First-principles data

NbSeTi (P4/nmm), tellurium substitutional on selenium (Te(Se)), 1 in every 8 substituted; r2SCAN+D3(BJ); lattice parameter along the a axis 3.357 Å; lattice parameter c 9.957 Å; avg. dopant–NN distance (5 neighbors) 2.803 Å; volumetric strain based on volume per atom 2.281 %
Ti3Al (I4/mmm), (100) surface, 3.9 Å film; hybrid DFT (HSE06) (remark: doubtful: it includes the strain energy of another functional's geometry); γ_surf 1.83 J/m^2
ScOI, sheet; HISS; conduction band minimum below the vacuum level 3.14 eV
Co4Ni4Pt (I4/mmm), (1 1 0) face, film 5.3 angstroms in thickness; PBEsol+DMFT; largest paramagnetic-state d-shell local moment at long times 1.766 Bohr magnetons; largest instantaneous d-shell moment m_inst 1.927 Bohr magnetons
CuMg15Si8 (Cm); DFT-PBEsol; DOS within ~0.4 eV of EF 0.257 states/eV per atom
Co3Pd3HfGe4 (Pm); DFT-PBEsol; DOS within ~0.4 eV of EF 0.589 states/eV per atom; mixing enthalpy with respect to P-6m2 Co6HfGe4 and P-6m2 Pd6HfGe4 43.59 meV atom⁻¹
AgNi6S8 (R-3), neutral sulfur vacancy (V(S)) (next to 1 Ag and 3 Ni), calculated in a cell of 30 atoms; DFT (r2SCAN); mean outward displacement of first-shell atoms from the defect site -0.450 Å; largest displacement magnitude among host-lattice atoms 1.771 Å
Rh3Ru (I4/mmm), (1 0 0) face, film 3.8 angstroms in thickness; DFT (r2SCAN); DOS within ~0.2 eV of EF 1.665 states/eV per atom
Ag2GeSTe2 (Cmc21), (1 0 0) face, film 6.5 angstroms in thickness; DFT (LDA); conduction band minimum below the vacuum level 4.57 eV
Ca3PdZn8 (C2/m); DFT (r2SCAN); lattice parameter along the a axis 9.317 Å; unit-cell parameter b 5.376 Å; lattice parameter c 9.204 Å
CMo2NTa2 (P-3m1), (11-20) face, film 9.3 angstroms in thickness; hybrid DFT (HSE06); E_vac − EF 3.74 eV
zircon-type samarium chromate(V); DFT-PBEsol; mean atomic volume 13.9 Å^3/atom [experiment: volume 13.88 Å³/atom (diffraction)]